First-principles data

GFN1-xTB (tight binding) gives MoSeS [P-6m2] (remark: doubtful: it relaxed to a cell whose proportions differ from the given one's by over 8%) a calculated smallest valence-to-conduction band gap at the same k-point of 0.972 eV.
GGA-PBEsol predicts that VTi6SiC4 [P-6m2] has an average volume per atom of 11.9 Å³/atom.
GGA-PBE gives VCoSi2 [Pmmm] a volumetric mass density of 5.836 g/cm3, a mean NN distance of 2.486 Å, a lattice constant a of 3.276 Å, a cell length b of 3.741 Å, a c lattice constant of 3.855 Å and an average distance from the Co site to its 12 nearest neighbors of 2.567 Å.
GGA-PBE gives CsKPdF6 [F-43m] a calculated energy band gap of 2.25 eV.
DFT-LDA predicts that Ti2VS2Se4 [P3m1] has an electronic density of states near the Fermi level (within about 0.2 eV) of 0.446 states/eV per atom, a spin polarisation in the vicinity of the Fermi level of 6.03 % and a maximum site-projected spin moment of 0.626 μB.
WC predicts that Pd4BC [I422] has a calculated energy band gap of 0.00 eV.
GGA-PBEsol gives W3Zr3Sb2 [R32] a volumetric mass density of 11.97 g/cm3, a mean NN distance of 2.720 Å, a lattice constant a of 7.463 Å, a c lattice constant of 9.218 Å and an average distance from the Zr site to its 14 nearest neighbors of 3.081 Å.
r²SCAN predicts that C15 Zn2Mg (R32 starting configuration) has an average volume per atom of 16.0 Å³/atom. Experiment gives Zn2Mg (P63/mmc) a volume of 16.23 Å³/atom (diffraction).